With MACE-MPA-0 (machine-learned potential), we obtain for P substituting for Bi in InBi (P4/nmm) (1 in 16) a substitution energy of 0.40 eV.

Calculations on Ga2AlNAs2 (Cm) with GGA-PBEsol yield a lowest optical phonon at the zone centre (negative if imaginary) of 78.19 cm⁻¹.

With PBEsol0, we obtain for wurtzite indium monoantimonide a volume of 33.7 Å³ per atom. In the lab, InSb (F-43m) shows a volume of 33.98 Å³/atom (diffraction).

With r²SCAN, we obtain for a Zr dopant on a Ta site (site 1 of 2) in bismuth tantalum oxide (Bi4Ta2O11) (P-1, triclinic) (substitution level 1/4) a net spin moment of the cell of 1 μB and a largest spin moment on one atom of 0.181 μB.

With r²SCAN, we obtain for a neutral C interstitial in SrNiCu2 (R3m) (32-atom cell) a largest shift of a host atom of 0.661 Å.

Calculations on the (010) surface of Hf3Pt2PdZnIn2 (Amm2) (12.9 Å film) with HSE03 yield a work function of 4.28 eV.

Calculations on F substituting for O (site 1 of 4) in Cu3V2O8 (P21/c) (1 in 16) with r2SCAN+rVV10 (remark: not the ground state) yield a net spin moment of the cell of 5 μB and a largest spin moment on one atom of 0.655 μB.

With HSE, we obtain for the (11-20) face of As1 K2 Pb2 Sb1 (P3m1, trigonal) (4.4 Å thick film) an electron affinity of 1.65 eV.

Calculations on the (010) face of barium strontium indium arsenide (Ba2SrIn2As4) (C2/m, monoclinic) (8.7 Å thick film) with HSE yield an ionization potential of 3.19 eV.

With HSE, we obtain for a Ni dopant on a Si site in X1-lutetium monosilicate (substitution level 1/4) a lattice constant a of 9.115 Å, a lattice constant b of 6.680 Å, a lattice constant c of 6.626 Å, a mean distance from the doped site to its 4 nearest neighbours of 1.757 Å and a change in volume per atom of 1.013 %.

With HSE, we obtain for Ag substituting for Sr in SrAl4O7 (C2/c) (1 in 4) a substitution energy of 8.04 eV.

With r2SCAN+SOC, we obtain for a neutral Se-site vacancy (site 4 of 8) in a sheet of zirconium tantalum tin selenide (Zr2TaSnSe8) (36 atoms/cell) a work function of 5.21 eV.

With rev-vdW-DF2, we obtain for TaPtSe2Te2 (Pm) (remark: doubtful: the average over energy may be far from the value at the Fermi level itself, and can even change the other way) a density of states within about 0.2 eV of the Fermi level of 0.547 states/eV per atom.

With r2SCAN+SOC, we obtain for Au2InSn (Pmmn) (remark: doubtful: it includes the strain energy of another functional's geometry) an energy of formation of -0.23 eV per atom.

Calculations on a neutral In-on-Pd antisite (site 4 of 5) in palladium indium antimonide (Pd12InSb3) (P4/mmm, tetragonal) (32 atoms/cell) with GGA-PBEsol yield a density of states within about 0.4 eV of the Fermi level of 0.530 states/eV per atom.

With r²SCAN, we obtain for a (001)-cut slab of cerous sulfide (about 8 Å thick, with selenium in place of the outermost sulfur) an ionization potential of 3.94 eV.